Simulation summary

Q: What does r2SCAN+rVV10 give for Ag₂GaSe₃ (space group Cc, No. 9)?
A: The bulk modulus K is 60 GPa.

Task: estimate the r2SCAN result for Ti₃CTe (space group Cmcm, No. 63).
Answer: bulk modulus K 135 GPa

Q: What does r2SCAN give for Ba(PF₆)F (space group P1̄, No. 2)?
A: The bulk modulus K is 31 GPa.

Task: estimate the r2SCAN+rVV10 result for ZnAl2Te4 (space group P-42m).
Answer: bulk modulus K 41 GPa

Task: estimate the r2SCAN result for Sc6RuSb2 (space group P-62m).
Answer: bulk modulus K 81 GPa

Q: What does r2SCAN give for MgRh₄Zn₂Sn (space group R3̄m, No. 166)?
A: The bulk modulus K is 173 GPa.

Task: estimate the r2SCAN result for TaW₃B₄ (space group Pmm2, No. 25).
Answer: bulk modulus K 344 GPa
Measurements on Ta0.25W0.75B (alloy, Cmcm) find a bulk modulus of 340 GPa (radial X-ray diffraction in a diamond-anvil cell).

Task: estimate the r2SCAN result for BaRh2GaGe (space group I4mm).
Answer: bulk modulus K 65 GPa

Q: What does r2SCAN give for CaTiIr (space group P4/nmm)?
A: The bulk modulus K is 69 GPa.

Task: estimate the r2SCAN result for GdFe6Sn6 (space group Cmcm).
Answer: bulk modulus K 101 GPa

Q: What does r2SCAN give for Cu2ZnSiSe4 (space group Pmn21)?
A: The bulk modulus K is 71 GPa.

Q: What does r2SCAN+rVV10 give for CaLaBi6 (space group P4/mmm)?
A: The bulk modulus K is 55 GPa.

Task: estimate the r2SCAN+rVV10 result for Cs₂Hg₃S₄ (space group Ibam, No. 72).
Answer: bulk modulus K 28 GPa

Q: What does r2SCAN give for Ca₂RhCu (space group P2₁/m, No. 11)?
A: The bulk modulus K is 47 GPa.

Q: What does r2SCAN give for Sc₁₀Bi₃Te₃ (space group P6̄2m, No. 189)?
A: The bulk modulus K is 72 GPa.

Task: estimate the r2SCAN result for Ca₂Mg₂In₂N (space group I4₁/amd, No. 141).
Answer: bulk modulus K 56 GPa